Formula, Symmetry, Case, Functional, Remark, Average volume per atom [Å^3/atom], experimental value
AgNi2VS4, P-42m, -1% biaxial strain in the (001) plane, GGA-PBEsol, -, 19.4, -
TaPt6Pb, Amm2, -1% biaxial strain in the (100) plane, EAM (force field), doubtful: it relaxed to a cell whose proportions differ from the given one's by over 8%, 17.8, -
C22H14N2O2S, C2/c, +0.8% biaxial strain in the (100) plane, rVV10, -, 10.4, "unstrained C22H14N2O2S (C2/c): volume = 10.67 Å³/atom (293 K, diffraction)"
Ti6RhCu, I4/mmm, -, r²SCAN, -, 15.8, -